Calculated properties

In experiments on unstrained YbH2 (Pnma), the volume is 11.84 Å³/atom (diffraction). MACE-MPA-0 (machine-learned potential) predicts that ytterbium dihydride (space group No. 62) ([100] axis strained uniaxially by +2%) has a cell volume per atom of 11.4 Å3/atom.

PET-MAD-S 1.6 (machine-learned potential) gives Ni<sub>2</sub>AgCuAl<sub>2</sub> (space group No. 38) ((001) in-plane biaxial strain of +3.6%) a cell volume per atom of 15.8 Å3/atom.

CHGNet 0.3.0 (machine-learned potential) predicts that TaWTiN3 (space group Cm) has a cell volume per atom of 10.4 Å3/atom.

MACE-MPA-0 (machine-learned potential) gives Ba3ZrTi2O9 (space group Cmmm) a cell volume per atom of 13.9 Å3/atom.

CHGNet 0.3.0 (machine-learned potential) predicts that CLLC (space group No. 123) (ordering with P4/mmm symmetry, 67% of pairs unlike) has a cell volume per atom of 32.8 Å3/atom.

PET-MAD-S 1.6 (machine-learned potential) predicts that Nb<sub>8</sub>C<sub>3</sub>N<sub>5</sub> (space group No. 47) has a cell volume per atom of 11.1 Å3/atom.

PET-OMat-S+D3(BJ) (machine-learned potential) gives Janus SnSSe (space group No. 156) (ordering with P3m1 symmetry, 50% of pairs unlike) a cell volume per atom of 24.3 Å3/atom.

RPBE gives InGa<sub>2</sub>As<sub>3</sub> (space group No. 119) ((001) in-plane biaxial strain of -0.8%) a cell volume per atom of 26.7 Å3/atom.

Measurements on SnTe (Fm-3m) find a volume of 31.55 Å³/atom (diffraction). DFT (LDA) predicts that tin monotelluride (space group No. 160) has a cell volume per atom of 30.3 Å3/atom.

SevenNet-l3i5 (machine-learned potential) gives FeNi<sub>3</sub>B<sub>3</sub> (space group No. 9) ((001) in-plane biaxial strain of +0.8%) a cell volume per atom of 8.7 Å3/atom.

PET-OMat-S (machine-learned potential) predicts that MgCo3O4 (space group P3m1) has a cell volume per atom of 12.3 Å3/atom.

PET-OMAD-S (machine-learned potential) gives Hg<sub>2</sub>Zn<sub>3</sub>S<sub>4</sub>Se (space group No. 160) a cell volume per atom of 22.1 Å3/atom.

DFT-PBEsol predicts that Sr2TiSnO6 (space group Fm-3m) has a cell volume per atom of 12.6 Å3/atom.

DFT-PBE gives YAl<sub>2</sub>N<sub>3</sub> (space group No. 8) a cell volume per atom of 12.8 Å3/atom.

When Ge (Fd-3m) is measured, the volume is 22.63 Å³/atom (298 K, diffraction). PET-MAD-S 1.6 (machine-learned potential) gives 4H-germanium (space group No. 194) a cell volume per atom of 23.0 Å3/atom.

optB88-vdW predicts that TaWIr<sub>2</sub> (space group No. 123) has a cell volume per atom of 15.6 Å3/atom.

DFT-PBE gives NiSnAs2 (space group R3m) (-1% uniaxial strain along [11-20]) a cell volume per atom of 23.4 Å3/atom.

PBE+D3(BJ) predicts that Cu<sub>2</sub>CdGeO<sub>4</sub> (space group No. 164) has a cell volume per atom of 11.7 Å3/atom.

Experimentally, CaB2SnO6 (R-3) at ambient pressure has a volume of 10.96 Å³/atom (diffraction). DFT-PBE predicts that CaB2SnO6 (space group R-3) (at 12 GPa) has a cell volume per atom of 10.4 Å3/atom.

DFT-PBE predicts that BaPd<sub>2</sub>P<sub>2</sub> (space group No. 123) has a cell volume per atom of 21.2 Å3/atom.

Measurements on AlCu (C2/m) at ambient pressure find a volume of 14.03 Å³/atom (diffraction). DFT-r2SCAN gives AlCu (space group No. 221) (at p = 6 GPa) a cell volume per atom of 12.4 Å3/atom.

DFT (LDA) predicts that AlBP<sub>2</sub> (space group No. 12) has a cell volume per atom of 15.2 Å3/atom.

DFT-PBE gives AgCuSn2 (space group P-6m2) a cell volume per atom of 21.5 Å3/atom.

SCAN predicts that NiAgCu<sub>2</sub> (space group No. 164) has a cell volume per atom of 12.6 Å3/atom.

MACE-MPA-0 (machine-learned potential) predicts that Sc<sub>2</sub>InN<sub>3</sub> (space group No. 71) has a cell volume per atom of 11.9 Å3/atom.

GFN1-xTB (tight binding) predicts that In2GaAlN4 (space group P3m1) (-2.4% uniaxial strain along [0001]) has a cell volume per atom of 14.7 Å3/atom.

DFT-PBE gives AlB2-type NbB2 (space group P6/mmm) (+0.5% uniaxial strain along [1-100]) a cell volume per atom of 9.3 Å3/atom.

MACE-MPA-0+D3(BJ) (machine-learned potential) predicts that magnesium metastannate (space group No. 99) has a cell volume per atom of 13.6 Å3/atom.

DFT-PBE predicts that RuNiCu (space group No. 42) (at p = 5 GPa) has a cell volume per atom of 12.3 Å3/atom.

In the lab, unstrained MgSiP2 (I-42d) shows a volume of 20.65 Å³/atom (diffraction). PET-OMAD-S (machine-learned potential) predicts that chalcopyrite magnesium silicon phosphide (space group No. 122) ((001) in-plane biaxial strain of -1.5%) has a cell volume per atom of 20.6 Å3/atom.

When unstrained SiC (P3m1) is measured, the volume is 10.34 Å³/atom (diffraction). DFT-r2SCAN gives 10H-silicon carbide (space group No. 156) ([1-100] axis strained uniaxially by +2.4%) a cell volume per atom of 10.5 Å3/atom.

DFT-PBE predicts that full-Heusler Co<sub>2</sub>MnGa (at p = 12 GPa) has a cell volume per atom of 11.1 Å3/atom.